Calculated properties

Measurements on VAlTe2O8 (P21/c) find a band gap of 2.9 eV (UV-vis diffuse reflectance).
Q: What does G₀W₀@HSE06 give for monoclinic VAlTe2O8 (P2_1/c, No. 14) (geometry from r2SCAN plus rVV10 nonlocal correlation)?
A: The calculated band gap is 4.8 eV.

Q: What does r²SCAN+rVV10 with HSE06 band edges give for the Mn_{Mg} defect in orthorhombic lanthanum magnesium zinc telluride (La2MgZnTe5) (Cmc2_1, No. 36) (under the most favorable growth conditions for the defect)?
A: The formation energy with Fermi level in mid gap is 0.06 eV.

Q: What does r²SCAN with spin–orbit coupling give for orthorhombic Mn2FeAl intermetallic (Pmm2, No. 25)?
A: The orbital moments (spins along a, Fe) is 0.054 μB, the orbital moments (spins along a, Al) is -0.002 μB, the orbital moments (spins along b, Fe) is 0.052 μB and the orbital moments (spins along b, Al) is -0.001 μB.

Task: estimate the r²SCAN with spin–orbit coupling result for rhombohedral HfNb2Co9 intermetallic (R-3m, No. 166).
Answer: magnetic anisotropy energy 0.28 meV per magnetic atom

Q: What does r2SCAN give for orthorhombic V6Ru5Pt intermetallic (Immm, No. 71)?
A: The states at the Fermi level per eV per atom of its element (V 3d) is 1.23, the states at the Fermi level per eV per atom of its element (Ru 4d) is 0.67 and the states at the Fermi level per eV per atom of its element (Pt 5d) is 0.41.

Q: What does r²SCAN with spin–orbit coupling give for electrons in SrYO(BO3) (Pnma)?
A: The highest power factor over relaxation time (with a coefficient of at least 100 microvolt per K, 300 K) is 3.2 ×10¹⁰ W/(m K² s).

Task: estimate the r²SCAN+rVV10 result for monoclinic Rb8I3Br4 (C2/m, No. 12).
Answer: formation energy -1.7 eV per atom

Q: What does r2SCAN give for sodalite-type Al3Li4Si3O12Cl (remark: signs depend on the cell's orientation)?
A: The electrons' part of the Pockels coefficient (r41) is -0.16 pm/V.

Q: What does r²SCAN with spin–orbit coupling give for orthorhombic Ni4Pd5 intermetallic (Immm, No. 71)?
A: The magnetic anisotropy constant is 0.069 MJ/m³ and the magnetic anisotropy energy is 0.013 meV per magnetic atom.

Task: estimate the r2SCAN result for orthorhombic NbCa5N4F2 (Amm2, No. 38).
Answer: electrons per atom (filled shells, Nb 4d) 3.1, band centre from the valence band top (filled shells, Nb 4d) -4.35 eV, electrons per atom (filled shells, N 2p) 4.5, band centre from the valence band top (filled shells, N 2p) -3.31 eV, electrons per atom (filled shells, F 2p) 5.8 and band centre from the valence band top (filled shells, F 2p) -7.95 eV

Task: estimate the r2SCAN result for tetragonal disodium hexafluoroiridate (P4_2/mnm, No. 136).
Answer: sizes of spin moments (with spin-orbit coupling, Ir) 0.13 μB and net spin moment (with spin-orbit coupling) 0.26 μB per formula unit

Q: What does r²SCAN with spin–orbit coupling give for melilite-type MnBa2Si2O7?
A: The orbital moments (spins along c, Mn) is 0.002 μB and the orbital moments (spins along a, Mn) is 0.001 μB.

Task: estimate the r²SCAN with spin–orbit coupling result for orthorhombic Cr13Mn3 intermetallic (Amm2, No. 38).
Answer: magnetic anisotropy constant 0.039 MJ/m³

Q: What does r²SCAN with spin–orbit coupling give for orthorhombic iron(IV) fluoride (P2_12_12_1, No. 19)?
A: The magnetic anisotropy constant is 0.23 MJ/m³, the magnetic anisotropy energy is 0.088 meV per magnetic atom, the magnetic anisotropy field is 0.76 T, the magnetic hardness parameter is 0.71 and the bound on the energy product is 115 kJ/m³.

Task: estimate the r²SCAN with spin–orbit coupling result for Rb3Mn2Cl2F5 (I4/mmm).
Answer: orbital moments (spins along c, Mn) 0.002 μB and orbital moments (spins along [1 −1 0], Mn) 0.003 μB

Q: What does HSE06 give for Rb2PaWO6 (Fm-3m)?
A: The sizes of the largest moments within atomic spheres (W) is 0.49 μB and the sizes of the largest moments within atomic spheres (Pa) is 0.11 μB.